First-principles data

Calculations on SnSi₂Ge₃ [P3m1, trigonal] with WC yield a calculated energy band gap of 0.00 eV.
Calculations on the (11-20) surface of BP [R-3m] (9.7 Å film) with HSE06 hybrid DFT yield a calculated energy band gap of 1.12 eV. When bulk BP (adamantine, F-43m) is measured, the band gap is 2.0 eV (300 K).
With DFT-LDA, we obtain for the ilmenite-type MgSnO₃(0001) surface (4.6 Å slab) a calculated energy band gap of 3.23 eV. In experiments on MgSnO3 (phase not stated), the optical gap is 3.38 eV (film, direct allowed, spray-deposited from 1:1 Mg:Sn solution, annealed at 500 C, Tauc plot).
Calculations on galena (PbS) with HSEsol yield a calculated energy band gap of 0.83 eV. Measurements on PbS (Fm-3m) find a band gap of 0.41 eV (bulk).
Calculations on MgZnAl4O8 [F-43m] with HSE06+D3(BJ) yield a calculated energy band gap of 6.66 eV.
With DFT (PBEsol), we obtain for the InY₂AlN₄(112̄0) surface [P3m1, trigonal] (5.4 Å slab) a calculated energy band gap of 0.92 eV.
Calculations on a 2D sheet of 3R-GaSe (layer number N = 1) with HSE06@PBE yield a calculated energy band gap of 2.89 eV. In the lab, GaSe (R3m) shows a band gap of 3.5 eV (film, doped, 1 layer, 77 K, Scanning tunnelling spectroscopy).
Calculations on SnSi₃Ge₂N₈ [Pm, monoclinic] with HSE06@PBE yield a calculated energy band gap of 4.01 eV.
With HSE06@PBE, we obtain for a 2D sheet of SnGe₃AsS₂Cl [Pm, monoclinic] (layer number N = 1) a calculated energy band gap of 0.59 eV.
Calculations on Na2Li2InVO6 [Cm] with HSEsol yield a calculated energy band gap of 4.03 eV.
Calculations on the (100) surface of orthorhombic CaZrO3 [Pnma] (8.7 Å film) with DFT (PBE) yield a calculated energy band gap of 3.71 eV.
With DFT (PBE), we obtain for the BaPbSO₆(110) surface [F4̄3m, cubic] (8.8 Å slab) a calculated energy band gap of 0.00 eV.
Calculations on In₂Ga₂AlAs₅ [Cm, monoclinic] with PBEsol+D3(BJ) (remark: doubtful: the gap is so narrow that the bands may be crossed or inverted) yield a calculated energy band gap of 0.02 eV.
With PBE+D3(BJ), we obtain for a 2D sheet of SnTaVS₆ [P312, trigonal] (2-layer-thick film) a calculated energy band gap of 0.00 eV.
With DFT (PBEsol), we obtain for the TiMo(010) surface [Cmmm, orthorhombic] (14.0 Å slab) a calculated energy band gap of 0.00 eV.
Calculations on Ga₃PAs₂ [Imm2, orthorhombic] with HSE06@PBE yield a calculated energy band gap of 1.68 eV.
With PBE0@PBE, we obtain for Cd₄Te₃S [P4̄3m, cubic] a calculated energy band gap of 1.93 eV.
Calculations on the rock-salt MgS(001) surface (10.4 Å slab) with r²SCAN+rVV10 yield a calculated energy band gap of 3.51 eV.
With r2SCAN meta-GGA, we obtain for the (11-20) surface of Al2PAs [P3m1] (6.0 Å film) a calculated energy band gap of 1.38 eV.
With HSE06 hybrid DFT, we obtain for the HfZrSe₄(100) surface [I4̄m2, tetragonal] (7.9 Å slab) a calculated energy band gap of 1.09 eV.
Calculations on Hf4AuCu [C2/m] with revPBE yield a calculated energy band gap of 0.00 eV.
With DFT (PBEsol), we obtain for wurtzite CdSe [P6₃mc, hexagonal] a calculated energy band gap of 0.54 eV. As measured, it has a band gap of 1.7 eV (hexagonal).
Calculations on the HfZrO₄(110) surface [I4₁/a, tetragonal] (3.6 Å slab) with HSE06@PBE yield a calculated energy band gap of 5.55 eV.
With HSE06+D3(BJ)-ATM, we obtain for InGaO₃ [R3m, rhombohedral] a calculated energy band gap of 2.80 eV. As measured, InGaO3 (β-Ga2O3 type, C2/m) has a band gap of 3.3 eV (approximate).
Calculations on ScAlN₂ [Cm, monoclinic] with DFT (PBE) yield a calculated energy band gap of 1.74 eV.
With DFT (PBE), we obtain for a film with its surfaces parallel to the (112̄0) planes of AuPdSn₂ (thickness t ≈ 8 Å) a calculated energy band gap of 0.00 eV.
Calculations on a film with its surfaces parallel to the (111) planes of Ag (roughly 9 Å in thickness, outermost Ag sites occupied by Pd) with DFT (PBEsol) yield a calculated energy band gap of 0.00 eV.
Calculations on the phenacite-type Ge₃N₄(0001) surface (7.7 Å slab) with HSE06@PBE yield a calculated energy band gap of 2.06 eV.
With optB88-vdW, we obtain for the (311) surface of Ru [Fm-3m] (9.2 Å film) a calculated energy band gap of 0.00 eV. In the lab, bulk Ru (phase not stated) shows a band gap of 0 eV (a metal, no gap).
Calculations on the beta-Si₃N₄(0001) surface (7.3 Å slab) with optB88-vdW yield a calculated energy band gap of 1.87 eV. In the lab, bulk Si3N4 (amorphous) shows a band gap of 5.0 eV (298 K).
Calculations on Ag₃In₂BiO₆ [C2/m, monoclinic] with PBE+D3(BJ) yield a calculated energy band gap of 1.78 eV.
With HSE06@PBE, we obtain for ilmenite-type ZnSiO3 [R-3] a calculated energy band gap of 5.47 eV.